PET-OMat-S (machine-learned potential) gives MgAl4As4Se (R3m) a Hill shear modulus of 33.03 GPa, a modulus of elasticity (Hill average) of 84.05 GPa, a c11 of 114.9 GPa, a c12 of 37.76 GPa, a c13 of 31.43 GPa and a c33 of 122.5 GPa.
DFT-r2SCAN gives Al₄PAs₂Sb (P-42m) (+1.2% uniaxial strain along [110]) an average volume per atom of 23.9 A^3/atom.
G0W0+BSE gives beta-SeO2 (Pmc21) (-1.6% biaxial strain in the (001) plane) a binding energy E_b of the lowest-energy direct exciton of 1.126 eV, a lowest dipole-allowed exciton energy of 4.790 eV and a refractive index at 589 nm including excitonic effects of 2.130. Experiment gives unstrained SeO2 (P42/mbc) a refractive index of 1.76 (at 589 nm).
DFT-PBEsol predicts that KNa₂TlBr₂Cl₂ (P2/m) has an electron effective mass of 0.73 m₀.
DFT-HSE06 gives AgZrRuRh (F-43m) a c44 of 79.97 GPa and a ν (Hill average) of 0.365.
SOGGA11 predicts that Al₆P₅As (P-4m2) (+1.6% uniaxial strain along [001], other dimensions held) has a computed lowest direct bandgap of 1.073 eV.
rigid-ion Morse (force field) gives Mg₅ZnO₆ (P-6m2) (at 2 GPa) an average volume per atom of 11.0 A^3/atom.
HISS predicts that TaFe₄Pd (F-43m) has a magnetic moment of 1.71 μB/atom.
DFT-HSE06 gives HfSnS₂Te₂ (P-3m1) a density of states within about 0.2 eV of the Fermi energy of 0.147 states/eV per atom.
N12 predicts that RhAuAg4 (Pmmm) has a formation energy from the elements of 0.10 eV/atom.
DFT-HSE06 predicts that ordered MgS₀.₈Te₀.₂ (I-4m2) has a formation energy from the elements of -1.43 eV/atom.
DFT-HSE06 gives Zn2PbSeS3 (Cm) a formation energy from the elements of -0.53 eV/atom.
DFT-PBEsol gives NaGaAs (C2/m) (-1% biaxial strain in the (001) plane) an energy difference ΔE with respect to the unstrained lattice of 1.037 meV atom⁻¹ and a mean biaxial stress (tension positive) of -0.733 GPa.
DFT-r2SCAN predicts that M'-type LuTaO₄ has an average volume per atom of 11.9 A^3/atom. Experiment gives LuTaO4 (P2/c) a volume of 11.92 Å³/atom (diffraction).
GLLB-SC predicts that MgCd4ZnSe6 (P3m1) has a directional harmonic mean hole mass ⟨1/m_h*⟩⁻¹ of 0.348 m₀.
DFT-HSE06 predicts that Ta4Rh3Au (I4/mmm) has a formation energy from the elements of -0.45 eV/atom.